{"compound": "ZrTiSeS3O2", "system": "sheet", "method": "HSE06", "computed lowest direct bandgap [eV]": 1.617}
{"compound": "RbPbI2Br", "space_group": "No. 123", "system": "under 1 GPa", "method": "PBEsol", "lattice constant a [Å]": 6.170, "c lattice constant [Å]": 5.729, "crystal density [g/cc]": 4.770, "average distance from each atom to its closest neighbor [Å]": 3.222, "smallest first-neighbour distance of rubidium [Å]": 4.210, "longest Rb bond length in the first coordination shell [Å]": 4.363}
{"compound": "monoclinic YNbO4", "method": "MACE-MPA-0 (machine-learned potential)", "total-energy difference E − E_P2/c [meV atom⁻¹]": -5.51}
{"compound": "GaAlNAs", "space_group": "No. 156", "method": "LDA", "average volume per atom [Å3/atom]": 16.2}
{"compound": "NbMo2ReS8", "system": "sheet, +2% biaxial strain in its plane", "method": "HSE06", "valence band maximum below the vacuum level [eV]": 5.93}
{"compound": "HfC", "space_group": "No. 194", "system": "starting from the NiAs-type structure", "method": "PBE", "bulk modulus K [GPa]": 214, "experiment": "HfC (Fm-3m): bulk modulus = 241 GPa (298 K)"}
{"compound": "Mg3NiO4", "space_group": "No. 221", "method": "LDA+U", "remark": "not the ground state; doubtful", "maximum site-projected spin moment [μB]": 1.777}
{"compound": "MgZnO2", "space_group": "No. 166", "system": "ε_biax = +2% in the (0001) plane, all other strains zero", "method": "PBE", "electron effective mass [m_e]": 0.24}
{"compound": "Sr2FeVO6", "space_group": "No. 123", "system": "under 8 GPa", "method": "PBEsol", "average volume per atom [Å3/atom]": 10.6}
{"compound": "Ga2AlSb3", "space_group": "P3m1", "method": "PET-MAD-S 1.6 (machine-learned potential)", "formation enthalpy [eV/atom]": -0.24}
{"compound": "Sn4S5Se3", "space_group": "No. 8", "system": "ε_biax = -3% in the (001) plane, all other strains zero", "method": "LDA", "remark": "doubtful: the gap is so narrow that the bands may be inverted", "harmonic average of the effective mass of holes over crystal directions [m_e]": 0.593}
{"compound": "Sr2AlBiO6", "space_group": "No. 123", "method": "MACE-MPA-0 (machine-learned potential)", "bulk modulus K [GPa]": 127}
{"compound": "Na2ClBr", "space_group": "No. 166", "system": "(10-10) in-plane biaxial strain of +2%", "method": "PBE0@PBE", "computed energy gap [eV]": 5.92}
{"compound": "CdZnPbGeO6", "space_group": "R3", "method": "PBEsol", "electron effective mass [m_e]": 0.14}
{"compound": "Pb3SnTi2O9", "space_group": "No. 123", "method": "MACE-MPA-0+D3(BJ) (machine-learned potential)", "average volume per atom [Å3/atom]": 12.8}
{"compound": "Ba2LaRuO6", "space_group": "P-1", "system": "+1% uniaxial strain along [100]", "method": "WC", "maximum site-projected spin moment [μB]": 1.861, "experiment": "unstrained Ba2LaRuO6 (P-1): ordered moment = 1.96 μB (powder, for Ru, neutron diffraction)"}